HSE06 predicts that Cs2CAs2 (space group C2/m, No. 12) has an enthalpy of formation of 0.0 eV per atom.
MACE-MPA-0 (machine-learned potential) predicts that ZrCo2Ge2 (space group I4/mmm, No. 139) has a Hill shear modulus of 73.52 GPa, a Young's modulus (Voigt–Reuss–Hill average) of 193.8 GPa, an elastic tensor component C11 of 234.1 GPa, an elastic tensor component C12 of 119.2 GPa, an elastic tensor component C13 of 156.3 GPa and an elastic tensor component C33 of 295.0 GPa.
SOGGA gives Ba2Mg2BiSbH2 (space group P4mm) (1 + 1 superlattice) a volume of 24 Å³ per atom.
PBEsol gives SnTi4Sb (space group P-3m1, No. 164) (2 + 2 superlattice) an enthalpy of formation of -0.4 eV per atom.
PBEsol predicts that KRbO2 (space group C2/m, No. 12) (2 + 2 superlattice) (remark: doubtful) has a reciprocal of the direction-averaged inverse hole effective mass of 6.406 m₀.
MACE-MPA-0 (machine-learned potential) predicts that LaAuO3 (space group Ama2) has an enthalpy of formation of -2.0 eV per atom.
HSE06 gives GaFe2 (space group P-3m1, No. 164) a net magnetization of 1.7 μB/atom.
LDA predicts that Sn2Fe2NbTaLi2 (space group P-4m2, No. 115) (1 + 1 superlattice) (remark: doubtful: it includes the strain energy of another functional's geometry) has an enthalpy of formation of -0.3 eV per atom.
PBEsol gives Cu2ScZrSi2 (space group P2_1/m, No. 11) (1 + 1 superlattice) a calculated energy gap of 0.0 eV.
PBEsol predicts that Al2Pd4CaSr (space group P2_1/m, No. 11) (2 + 2 superlattice) has an enthalpy of formation of -0.7 eV per atom.
PBEsol predicts that PbLiNaGeBr6 (space group R3, No. 146) has a reciprocal of the direction-averaged inverse hole effective mass of 0.602 m₀.
MACE-MPA-0 (machine-learned potential) predicts that NbBiO4 (space group P2/c, No. 13) has a volume of 14 Å³ per atom. In the lab, NbBiO4 (P-1) shows a volume of 13.55 Å³/atom (diffraction).
BLYP predicts that MgY3C (space group Pm-3m) (remark: doubtful: it includes the strain energy of another functional's geometry) has an enthalpy of formation of -0.3 eV per atom.
HISS gives A15 AuTa3 a volume of 18 Å³ per atom. Measurements on it find a volume of 17.78 Å³/atom (diffraction).
r²SCAN gives PtPdMo (space group Cmmm, No. 65) (1 + 1 superlattice) a volume of 15 Å³ per atom.
r²SCAN predicts that RhW (space group Pmma, No. 51) has a volume of 15 Å³ per atom.
SevenNet-l3i5 (machine-learned potential) gives Ag2CsIBrCl (space group Pmmn, No. 59) (2 + 2 superlattice) an incompressibility of 7 GPa.
LDA predicts that IrSrO3 (space group Cmcm, No. 63) has a net magnetization of 0.0 μB/atom.
PBEsol gives Fe2CoMn (space group P4/mmm, No. 123) (4 + 4 superlattice) a volume of 11 Å³ per atom.
vdW-DF-C09 predicts that L12 TiIr3 (space group Pm-3m) has a density of states within about 0.4 eV of the Fermi energy of 0.732 states/eV per atom.
r²SCAN gives RhNiTa2 (space group Pmm2, No. 25) (1 + 1 superlattice) a density of states within about 0.4 eV of the Fermi energy of 0.880 states/eV per atom.
LDA gives NiCoV2Si2 (space group P-6m2, No. 187) (1 + 1 superlattice) a density of states within about 0.4 eV of the Fermi energy of 1.009 states/eV per atom.
MS0 predicts that AlScSb2 (space group P6_3mc, No. 186) has a calculated energy gap of 0.2 eV.
PET-OMat-S (machine-learned potential) gives Cu6PtNiCo2 (space group Pm, No. 6) a volume of 12 Å³ per atom.